Compound  Symmetry  Case  Theory  Remark  Magnetic moment [μ_B/atom]  measured
Ru  -  (10-10)-oriented film, ~9 Å thick, outermost Ru replaced by Co  DFT-PBE  -  0.4  -
VWO4  Pc, no. 7  -  revPBE  -  0.2  -
Co  Fm-3m  -  TPSS  -  1.6  saturation moment per atom 1.7 μB (close-packed cubic)
MnGeCl6  R3, no. 146  two-dimensional crystal, 2 ML  DFT (LDA)  -  0.6  -
ErTaO4  I-4m2  -  DFT-PBEsol  -  0.5  -
(111)-oriented L12 MnNi3 surface  Pm-3m, no. 221  film 6.1 angstroms in thickness  DFT-PBEsol  -  1.3  -
rutile MoO2  P42/mnm  (001) surface, 7.9 Å film  DFT (LDA)  doubtful: the cells may differ in a second way, such as a distortion that only some of them made, so their differences needn't come from the stated change  0.0  -
L12 Fe3Ni  Pm-3m  (111) surface, 8.0 Å film  DFT-PBEsol  doubtful  2.1  -
Fe3Sn  Fm-3m  (110) surface, 8.4 Å film  RPBE  -  1.8  -
CaMnO3  Pnma  (100) surface, 7.9 Å film  DFT (LDA)  not the ground state  0.6  -
(10-10)-oriented PdNi2 surface  P-3m1, no. 164  film 6.9 angstroms in thickness  DFT-PBE  doubtful  0.6  -
PdNi3  Pmmm, no. 47  -  DFT-PBEsol  -  0.6  Ni0.75Pd0.25 (alloy, Fm-3m): saturation moment per atom 0.59 μB
(0001)-oriented ReFe3 surface  P63/mmc, no. 194  film 8.1 angstroms in thickness  DFT-PBE  -  0.5  -
CoCu3Al2  R-3m, no. 166  -  DFT-PBEsol  -  0.1  -
rhombohedral CrCl3  R-3  sheet, 2 layers  LDA+U  -  0.8  -
VTaTe4  P2/m  sheet, 1 layer  LDA (VWN)  -  0.2  -